Simulation summary

Within r2SCANh, Mg1 O2 Zn1 in P4/mmm, tetragonal (uniaxially strained by -1% along [110]) is found to have a calculated smallest direct gap of 4.577 eV. Experimentally, Mg1 O2 Zn1 (alloy, P63mc) has a band gap of 4.5 eV (film).
Within HSE06, In1 N4 Sc3 in I4/mmm, tetragonal is found to have a calculated smallest direct gap of 1.801 eV.
Hf1 Mg1 O6 Sc1 Y1 in R3, rhombohedral (-1.2% equibiaxial strain in (0001)) was studied in PBEsol, where its calculated smallest direct gap equals 4.673 eV.
Within CAM-B3LYP, Pb3 S1 Se2 in C2/c, monoclinic is found to have a calculated smallest direct gap of 3.284 eV.
Cs2TaSBr5 in I4mm was studied in TASK, where its calculated smallest direct gap equals 2.792 eV.
La2Ga2TeSe3 in Pm was studied in r2SCAN, where its calculated smallest direct gap equals 1.292 eV.
Al2 In1 P2 Sb1 in Cm, monoclinic (uniaxially strained by +1.2% along [100]) was studied in HSE06, where its calculated smallest direct gap equals 1.699 eV.
β-SrGeP<sub>2</sub>O<sub>8</sub> (uniaxially strained by -0.5% along [010]) was studied in HSE06, where its calculated smallest direct gap equals 6.676 eV.
Within HSE06+D3(BJ), ZrTiSnS6 in P3m1 is found to have a calculated smallest direct gap of 1.262 eV.
h-BN in P63/mmc (+1.5% shear strain between [0001] and [1-100]) was studied in GW (G0W0 from HSE06), where its calculated smallest direct gap equals 6.952 eV. Experimentally, BN (hexagonal (layered), P63/mmc) has a smallest direct gap of 6.42 eV (film, 300 K, photocurrent excitation spectroscopy).
BaIrRhO6 in P312 (+0.5% uniaxial strain along [0001]) was studied in HSE06 (remark: doubtful), where its calculated smallest direct gap equals 0.721 eV.
Within TPSSh, Au2MgSiTe4 in I-4 is found to have a calculated smallest direct gap of 0.791 eV.
alpha-Si<sub>3</sub>N<sub>4</sub> in P31c, trigonal (strained +6.75% in shear between [0001] and [11-20]) was studied in GW (G0W0 from r2SCAN), where its calculated smallest direct gap equals 6.420 eV. In the lab, unstrained Si3N4 (P31c) shows an optical gap of 5.6 eV (powder, diffuse reflectance edge).
Ge1 Si3 in P-4m2, tetragonal (at p = 1.5 GPa) was studied in PBEsol, where its calculated smallest direct gap equals 0.497 eV.
H3 Na2 Rb1 in Immm, orthorhombic was studied in LDA, where its calculated smallest direct gap equals 2.861 eV.
Within HSE06, BeZnSe2 in Pna21 (at 3 GPa) is found to have a calculated smallest direct gap of 3.880 eV.
Within HSEsol, As1 B2 In4 N4 P1 in Cm, monoclinic is found to have a calculated smallest direct gap of 0.348 eV.
Ag2 F6 Sn1 in P-31m, trigonal (with the lattice vectors of Na<sub>2</sub>SnF<sub>6</sub>) was studied in r2SCAN+D3(BJ)-ATM, where its calculated smallest direct gap equals 1.698 eV.
Within PBEsol, O2 Se1 in Fdd2, orthorhombic (remark: doubtful) is found to have a calculated smallest direct gap of 3.182 eV.
Within HISS+SOC, Al1 As1 Bi1 Ga1 in R3m, rhombohedral (with the lattice vectors of GaAlAsSb) (remark: doubtful: the k-points may have missed a band edge, or a crossing of bands) is found to have a calculated smallest direct gap of 0.388 eV.
Ca2 O8 Si3 in C2/m, monoclinic (with the lattice vectors of Ca<sub>2</sub>Ge<sub>3</sub>O<sub>8</sub>) was studied in r2SCAN, where its calculated smallest direct gap equals 4.793 eV.
Within RS-DDH, AlB2N3 in I-4m2 is found to have a calculated smallest direct gap of 5.441 eV.
Within HSE06, Mg3ZnSe2Te2 in R3m is found to have a calculated smallest direct gap of 2.230 eV.
Be2 S5 Se1 Zn4 in P3m1, trigonal was studied in HSE06, where its calculated smallest direct gap equals 3.112 eV.